Calculated properties

r²SCAN+SOC gives the (100) surface of Sn<sub>2</sub>In<sub>4</sub>Au<sub>3</sub> in I-4m2, tetragonal (4.6 Å thick layer) an average DOS within approximately ±0.2 eV of the Fermi level of 0.502 states/eV per atom.
optB88-vdW predicts that Ir<sub>4</sub>La<sub>2</sub>GeAs<sub>3</sub> in P-4m2, tetragonal has an average DOS within approximately ±0.4 eV of the Fermi level of 0.566 states/eV per atom.
PBEsol+DMFT gives neutral antisite Au on the Tm sublattice in AuNi<sub>4</sub>Tm in F-43m, cubic (24-site supercell) a largest lasting magnetic moment of any d shell in the paramagnetic regime of 0.218 μB and a max. d-shell μ<sub>inst</sub> of 1.016 μB.
r²SCAN-L predicts that a neutral vanadium vacancy (site 2 of 2) in MnV<sub>5</sub>Si<sub>2</sub> in P-4m2, tetragonal (32-site supercell) (remark: doubtful: the average over energy may be far from the value at the Fermi level itself, and can even change the other way) has an average DOS within approximately ±0.4 eV of the Fermi level of 0.820 states/eV per atom.
PET-OMAD-S (machine-learned potential) predicts that the (11-20) surface of CuGePSe in R3m, rhombohedral (17.3 Å thick layer) has a specific surface energy of 0.55 J m⁻².
HSE06 predicts that a substitutional Ag impurity at the Cu site in MnCuNaSe<sub>2</sub> in Cm, monoclinic (1-in-6 replacement) has a calculated maximum gap around the Fermi energy of 1.668 eV, a calculated gap between the highest occupied and lowest unoccupied levels of 1.668 eV, a net spin magnetisation per cell of 0.000 μB and a maximum site-projected spin moment of 4.433 μB.
r2SCAN gives the (001) surface of V2Se3 in P-1 (7.8 Å film) (remark: not the ground state) a specific surface energy of 0.44 J m⁻².
PBEsol gives neutral antisite Pt on the Pd sublattice (next to 2 Ag, 8 Pd and 2 Pt) in AgPd<sub>6</sub>Pt in P4/mmm, tetragonal (32-site supercell) an average DOS within approximately ±0.4 eV of the Fermi level of 1.462 states/eV per atom.
PBEsol predicts that a neutral interstitial N atom in AlCr<sub>2</sub>VB<sub>4</sub> in Pmmm, orthorhombic (32-site supercell) has an average DOS within approximately ±0.4 eV of the Fermi level of 0.354 states/eV per atom.
PBEsol gives Zn<sub>2</sub>Cd<sub>3</sub>S<sub>2</sub>Te<sub>3</sub> in R3m, rhombohedral a volume per atom of 27.8 Å^3/atom.
TM predicts that Sn substituting for Al in Ti3Ir2NiAl3 in P-62m (1 in 9) has an average DOS within approximately ±0.4 eV of the Fermi level of 0.419 states/eV per atom.
PET-OMAD-S (machine-learned potential) predicts that a substitutional Li impurity at the Ga site in Ga<sub>2</sub>AuZr in P4/mmm, tetragonal (1-in-16 replacement) has a substitution energy E<sub>sub</sub> of 0.32 eV.
HSE06 predicts that a substitutional Ti impurity at the Bi site in Bi<sub>2</sub>SrO<sub>6</sub> in P-31m, trigonal (1-in-6 replacement) (remark: doubtful: it includes the strain energy of another functional's geometry) has a substitution energy E<sub>sub</sub> of -4.61 eV.
In experiments on SnS2 (P-3m1), the band gap is 2.2 eV (n-type). HSE06+D3(BJ) gives a substitutional Pt impurity at the Sn site in 2H-SnS<sub>2</sub> in P-3m1, trigonal (1-in-9 replacement) a calculated maximum gap around the Fermi energy of 2.437 eV and a calculated gap between the highest occupied and lowest unoccupied levels of 2.437 eV.
r2SCAN gives the (110) surface of AlPdIrZr in F-43m, cubic (4.5 Å thick layer) a mean nearest-neighbor separation of 2.594 Å, a vertical distance between the film's topmost and bottommost nuclei of 2.390 Å and a smallest interatomic separation of 2.561 Å.
In experiments on CdSe (F-43m), the electron mass is 0.119 m_e (film, doped, 10.5 nm, 4.2 K, cyclotron resonance). BLYP predicts that zincblende CdSe has a m<sub>e</sub>* of 0.04 m_e.